[SevenNet-0 (machine-learned potential)] Y₂ScIrGa₃Sn₂ (space group #38) (remark: doubtful: it relaxed to a cell whose proportions differ from the given one's by over 8%): volume = 21.5 Å^3/atom
[r2SCAN meta-GGA] Ta3VN5 (space group Cm): volume = 10.8 Å^3/atom
[r2SCAN meta-GGA] CuBC₄N₄ (copper(I) tetracyanoborate) (space group #215): volume = 15.6 Å^3/atom
[r2SCAN+D3(BJ)] He (space group Fm-3m) (remark: doubtful: two programs disagree under rVV10): volume = 40.2 Å^3/atom
[rVV10] C₆H₁₂N₂O₈ (space group #2), at p = 6 GPa: volume = 7.1 Å^3/atom [experiment: C6H12N2O8 (P-1) at ambient pressure: volume = 8.99 Å³/atom (120 K, diffraction)]
[HSE06 hybrid DFT] MoP₂ (molybdenum diphosphide) (space group #36), at p = 3 GPa: volume = 14.2 Å^3/atom
[SevenNet-0 (machine-learned potential)] Mg₂FeTaN₄ (space group #10) (remark: not the ground state): volume = 10.4 Å^3/atom
[MACE-MPA-0 (machine-learned potential)] MnRuBi₃ (space group #65): volume = 25.2 Å^3/atom